Calculated properties

Crystal; Symmetry; Case; Method; Remark; Result; experiment
Mo₃S₈W; P6̄m2, No. 187; -; GFN1-xTB (tight binding); doubtful: it relaxed to a cell whose proportions differ from the given one's by over 8%; "elastic constant C13 12.17 GPa; elastic constant C33 82.55 GPa; elastic constant C44 7.84 GPa; Voigt-Reuss-Hill Poisson ratio ν_VRH 0.291"; -
Cd₂MgS₄Zn; P3m1, No. 156; -; DFT-PBEsol; -; "elastic constant C13 44.69 GPa; elastic constant C33 111.0 GPa; elastic constant C44 16.13 GPa; Voigt-Reuss-Hill Poisson ratio ν_VRH 0.360; polycrystalline longitudinal sound velocity 4.705 km/s; transverse acoustic velocity vT in polycrystalline form 2.199 km/s"; -
CoNbRu₂; P4/mmm, No. 123; -; DFT-r2SCAN; -; "elastic constant C13 226.6 GPa; elastic constant C33 372.1 GPa; elastic constant C44 177.9 GPa; Voigt-Reuss-Hill Poisson ratio ν_VRH 0.297; polycrystalline longitudinal sound velocity 6.426 km/s; transverse acoustic velocity vT in polycrystalline form 3.452 km/s"; -
YInN2; R-3m; -; DFT-PBE; -; "elastic constant C13 80.99 GPa; elastic constant C33 284.4 GPa; elastic constant C44 60.90 GPa; Voigt-Reuss-Hill Poisson ratio ν_VRH 0.290; polycrystalline longitudinal sound velocity 6.097 km/s; transverse acoustic velocity vT in polycrystalline form 3.315 km/s"; -
CaCuO₂; P4/mmm, No. 123; -; DFT-PBE; -; "elastic constant C13 27.63 GPa; elastic constant C33 178.5 GPa; elastic constant C44 32.46 GPa; Voigt-Reuss-Hill Poisson ratio ν_VRH 0.279; polycrystalline longitudinal sound velocity 6.602 km/s; transverse acoustic velocity vT in polycrystalline form 3.653 km/s"; -
TeY; P6̄m2, No. 187; -; DFT (LDA); -; "elastic constant C13 51.20 GPa; elastic constant C33 154.0 GPa; elastic constant C44 65.48 GPa"; -
In2GaAlO6; R3; -; DFT-PBEsol; -; "elastic constant C13 118.6 GPa; elastic constant C33 292.2 GPa; elastic constant C44 75.28 GPa; Voigt-Reuss-Hill Poisson ratio ν_VRH 0.313; polycrystalline longitudinal sound velocity 6.869 km/s; transverse acoustic velocity vT in polycrystalline form 3.584 km/s"; -
Al₂CaO₆Zr; P4/mmm, No. 123; -; DFT-PBEsol; -; "elastic constant C13 112.9 GPa; elastic constant C33 384.9 GPa; elastic constant C44 138.8 GPa; Voigt-Reuss-Hill Poisson ratio ν_VRH 0.224; polycrystalline longitudinal sound velocity 9.063 km/s; transverse acoustic velocity vT in polycrystalline form 5.402 km/s"; -
AgTaS3; R3c; -; DFT-PBE; -; "elastic constant C13 46.75 GPa; elastic constant C33 87.06 GPa; elastic constant C44 12.42 GPa; Voigt-Reuss-Hill Poisson ratio ν_VRH 0.377; polycrystalline longitudinal sound velocity 3.868 km/s; transverse acoustic velocity vT in polycrystalline form 1.716 km/s"; -
NbTaSi2; P4/mmm; -; DFT-r2SCAN; -; "elastic constant C13 50.82 GPa; elastic constant C33 383.8 GPa; elastic constant C44 39.45 GPa; Voigt-Reuss-Hill Poisson ratio ν_VRH 0.303; polycrystalline longitudinal sound velocity 5.668 km/s; transverse acoustic velocity vT in polycrystalline form 3.011 km/s"; -
AlInN₅Sc₃; R3m, No. 160; -; DFT-PBE; -; "elastic constant C13 89.74 GPa; elastic constant C33 407.3 GPa; elastic constant C44 103.7 GPa; Voigt-Reuss-Hill Poisson ratio ν_VRH 0.249; polycrystalline longitudinal sound velocity 8.331 km/s; transverse acoustic velocity vT in polycrystalline form 4.816 km/s"; -
gamma-AlTi; -; -; DFT-PBE; -; "elastic constant C13 85.06 GPa; elastic constant C33 171.0 GPa; elastic constant C44 112.3 GPa; Voigt-Reuss-Hill Poisson ratio ν_VRH 0.249; polycrystalline longitudinal sound velocity 7.358 km/s; transverse acoustic velocity vT in polycrystalline form 4.254 km/s"; AlTi (γ, P4/mmm): Poisson's ratio = 0.238
As₂In₃P; I4̄m2, No. 119; -; DFT-r2SCAN; -; "elastic constant C13 48.13 GPa; elastic constant C33 88.55 GPa; elastic constant C44 41.07 GPa; Voigt-Reuss-Hill Poisson ratio ν_VRH 0.285; Vickers hardness predicted by an empirical model 4.682 GPa; polycrystalline longitudinal sound velocity 4.412 km/s"; -
GaInN₄Y₂; P4̄2m, No. 111; -; DFT-PBE; -; "elastic constant C13 102.3 GPa; elastic constant C33 147.2 GPa; elastic constant C44 40.90 GPa"; -
AgS₂Sb; R3m, No. 160; -; DFT-PBE; -; "elastic constant C13 42.26 GPa; elastic constant C33 120.0 GPa; elastic constant C44 7.55 GPa; Voigt-Reuss-Hill Poisson ratio ν_VRH 0.378; polycrystalline longitudinal sound velocity 3.826 km/s; transverse acoustic velocity vT in polycrystalline form 1.695 km/s"; -
AgCuAl2Se4; I-4; -; DFT-PBEsol; -; "elastic constant C13 57.98 GPa; elastic constant C33 86.23 GPa; elastic constant C44 30.57 GPa; Voigt-Reuss-Hill Poisson ratio ν_VRH 0.346; polycrystalline longitudinal sound velocity 4.457 km/s; transverse acoustic velocity vT in polycrystalline form 2.163 km/s"; -
Li₂O₆SbTa; R3, No. 146; -; DFT (LDA); -; "elastic constant C13 103.8 GPa; elastic constant C33 299.8 GPa; elastic constant C44 128.5 GPa; Voigt-Reuss-Hill Poisson ratio ν_VRH 0.211; polycrystalline longitudinal sound velocity 6.602 km/s; transverse acoustic velocity vT in polycrystalline form 3.998 km/s"; -
CdCuO₂; P4̄m2, No. 115; -; DFT (LDA); -; "elastic constant C13 90.80 GPa; elastic constant C33 137.5 GPa; elastic constant C44 19.36 GPa; Voigt-Reuss-Hill Poisson ratio ν_VRH 0.391; polycrystalline longitudinal sound velocity 5.104 km/s; transverse acoustic velocity vT in polycrystalline form 2.158 km/s"; -
TaRuCo2; P4/mmm; -; DFT-PBEsol; -; "elastic constant C13 204.5 GPa; elastic constant C33 412.1 GPa; elastic constant C44 190.5 GPa; Voigt-Reuss-Hill Poisson ratio ν_VRH 0.285; polycrystalline longitudinal sound velocity 5.966 km/s; transverse acoustic velocity vT in polycrystalline form 3.272 km/s"; -
InBN2; P-4m2; -; DFT (LDA); -; "elastic constant C13 162.2 GPa; elastic constant C33 448.7 GPa; elastic constant C44 128.3 GPa; Voigt-Reuss-Hill Poisson ratio ν_VRH 0.275; polycrystalline longitudinal sound velocity 7.740 km/s; transverse acoustic velocity vT in polycrystalline form 4.312 km/s"; -
Zn2Cl3Br; P3m1; -; DFT (LDA); -; "elastic constant C13 16.20 GPa; elastic constant C33 39.20 GPa; elastic constant C44 9.98 GPa"; -
HfZrGe2O8; I-4m2; -; DFT-PBEsol; -; "elastic constant C13 142.7 GPa; elastic constant C33 449.3 GPa; elastic constant C44 88.97 GPa; Voigt-Reuss-Hill Poisson ratio ν_VRH 0.317; polycrystalline longitudinal sound velocity 7.127 km/s; transverse acoustic velocity vT in polycrystalline form 3.692 km/s"; -
GeSiS4; I-4; -; DFT-PBE; -; "elastic constant C13 20.64 GPa; elastic constant C33 41.13 GPa; elastic constant C44 24.69 GPa; Voigt-Reuss-Hill Poisson ratio ν_VRH 0.207; polycrystalline longitudinal sound velocity 4.049 km/s; transverse acoustic velocity vT in polycrystalline form 2.462 km/s"; -
Se₂W; P6₃/mmc, No. 194; at the lattice parameters of WS₂; PBE+D3(BJ); -; "elastic constant C13 57.26 GPa; elastic constant C33 206.9 GPa; elastic constant C44 65.06 GPa; Voigt-Reuss-Hill Poisson ratio ν_VRH 0.220"; Se2W (2H, P63/mmc): C33 = 52.1 GPa (few layers, 300 K, Raman spectroscopy with linear chain analysis), C44 = 18.6 GPa (few layers, 300 K, Raman spectroscopy with linear chain analysis)
As₅O₉Rb₃; P31m, No. 157; -; DFT-r2SCAN; -; "elastic constant C13 7.90 GPa; elastic constant C33 26.51 GPa; elastic constant C44 4.00 GPa; Voigt-Reuss-Hill Poisson ratio ν_VRH 0.305"; -
InN₂Sc; R3̄m, No. 166; -; DFT (LDA); -; "elastic constant C13 112.1 GPa; elastic constant C33 376.1 GPa; elastic constant C44 90.06 GPa"; -
H₂KRb; P4/mmm, No. 123; -; DFT-PBE; -; "elastic constant C13 -3.61 GPa; elastic constant C33 50.44 GPa; elastic constant C44 2.10 GPa; Voigt-Reuss-Hill Poisson ratio ν_VRH 0.264; polycrystalline longitudinal sound velocity 3.233 km/s; transverse acoustic velocity vT in polycrystalline form 1.831 km/s"; -
wurtzite AlAs; -; -; DFT-PBEsol; -; "elastic constant C13 35.75 GPa; elastic constant C33 147.5 GPa; elastic constant C44 31.34 GPa; Voigt-Reuss-Hill Poisson ratio ν_VRH 0.271; Vickers hardness predicted by an empirical model 5.871 GPa; polycrystalline longitudinal sound velocity 5.780 km/s"; "AlAs (F-43m): microindentation hardness = 4.8 GPa, longitudinal speed of sound = 5.7 km/s (approximate, derived from GaAs/AlAs superlattice line frequencies with elastic model, along growth axis, Raman folded acoustic phonons); AlAs (zincblende, F-43m): Poisson's ratio = 0.26"
W3ReSe8; P-6m2; -; PBE+D3(BJ); -; "elastic constant C13 19.95 GPa; elastic constant C33 68.36 GPa; elastic constant C44 24.39 GPa; largest on-site spin moment 0.285 μ_B; Voigt-Reuss-Hill Poisson ratio ν_VRH 0.194"; -
Al₇As₅P₂; R3m, No. 160; -; DFT-PBE; -; "elastic constant C13 35.51 GPa; elastic constant C33 143.4 GPa; elastic constant C44 36.91 GPa; Voigt-Reuss-Hill Poisson ratio ν_VRH 0.255; Vickers hardness predicted by an empirical model 6.310 GPa; polycrystalline longitudinal sound velocity 6.243 km/s"; -
BrCl₄Cu₅; I4/mmm, No. 139; -; GFN1-xTB (tight binding); -; "elastic constant C13 55.00 GPa; elastic constant C33 129.7 GPa; elastic constant C44 17.89 GPa"; -
NiPd; P6̄m2, No. 187; -; DFT-PBEsol; -; "elastic constant C13 152.0 GPa; elastic constant C33 323.1 GPa; elastic constant C44 53.17 GPa; largest on-site spin moment 0.807 μ_B; Drude plasma energy ħω_p averaged over directions 6.022 eV; bare in-plane plasma frequency ωp,ab 6.005 eV"; -